Computed values

B2 RuAl in Pm-3m (+1.2% biaxial strain in the (001) plane) was studied in MACE-MPA-0 (machine-learned potential), where its volume equals 14 A^3/atom. Experimentally, unstrained RuAl (Pm-3m) has a volume of 13.39 Å³/atom (diffraction).
PdSb$_{4}$ in Ccce, No. 68 was studied in WC, where its electronic DOS in a window of about ±0.2 eV centered on the Fermi energy equals 0.623 states/eV per atom.
Within AM05, hcp Ir in P63/mmc is found to have an electronic DOS in a window of about ±0.2 eV centered on the Fermi energy of 1.232 states/eV per atom.
Within DFT (PBE), TaNb$_{2}$WB$_{4}$ in R3m, No. 160 is found to have an electronic DOS in a window of about ±0.2 eV centered on the Fermi energy of 0.268 states/eV per atom.
Within DFT (PBEsol), fcc Co is found to have a magnetic moment per atom of 1.6 μ_B/atom. In the lab, Co (Fm-3m) shows a saturation moment per atom of 1.751 μB (β).
SbB$_{3}$N$_{4}$ in P$\bar{6}$m2, No. 187 was studied in r2SCAN+rVV10 (remark: doubtful: it includes the strain energy of another functional's geometry), where its E$_{form}$ equals 1.1 eV atom⁻¹.
Within SevenNet-0+D3(BJ) (machine-learned potential), Ti$_{2}$SiGeO$_{8}$ in Imm2, No. 44 is found to have a bulk modulus K of 238 GPa.
Within DFT (PBEsol), BaNiHfO4 in I4mm is found to have an E$_{form}$ of -2.4 eV atom⁻¹.
Within DFT (PBE), Sr$_{2}$SbNbO$_{6}$ in Pmm2, No. 25 (remark: doubtful) is found to have an effective mass of electrons of 2.01 m_0.
Within DFT (LDA), NiSi in Pmmn, No. 59 (+3.6% biaxial strain in (010), no Poisson relaxation) (remark: without LO-TO splitting) is found to have a highest phonon wavenumber at q = 0 (without LO–TO splitting) of 364 cm⁻¹. Experiment gives NiSi (Pnma) a highest zone-centre phonon of 398 cm⁻¹ (film, Raman scattering at room temperature).
Janus SnSSe (biaxially strained by -0.8% in the (0001) plane) was studied in PBE+D3(BJ), where its lattice parameter a equals 3.724 angstrom, its lattice parameter c equals 5.955 angstrom, its crystal density equals 5.335 g/cm³, its mean nearest-neighbour (NN) spacing equals 2.635 angstrom, its distance from selenium to the closest atom in its first coordination shell equals 2.692 angstrom and its distance from selenium to the furthest atom in its first coordination sphere equals 2.692 angstrom.
Within PBE0@PBE, Li2PdO2 in Immm (-0.75% uniaxial strain along [010]) is found to have a calculated lowest direct bandgap of 4.516 eV.
Al$_{3}$P$_{2}$As in P3m1, No. 156 (biaxially strained by +2.4% in the (0001) plane) was studied in SCAN, where its effective mass of electrons equals 0.33 m_0.
Within DFT (PBEsol), IrCoAl$_{2}$ in P4/mmm, No. 123 is found to have a lattice parameter a of 2.922 angstrom, a lattice parameter c of 5.792 angstrom, a crystal density of 10.25 g/cm³, a mean nearest-neighbour (NN) spacing of 2.499 angstrom, a distance from cobalt to the closest atom in its first coordination shell of 2.473 angstrom and a distance from cobalt to the furthest atom in its first coordination sphere of 2.473 angstrom.
WN in P6$_{3}$/mmc, No. 194 (-4.5% biaxial strain in (0001), no Poisson relaxation) was studied in DFT (r2SCAN), where its calculated VBM–CBM gap equals 0.0 eV.
Within DFT (LDA), Na3BiSe3 in P213 is found to have a volume of 24 A^3/atom.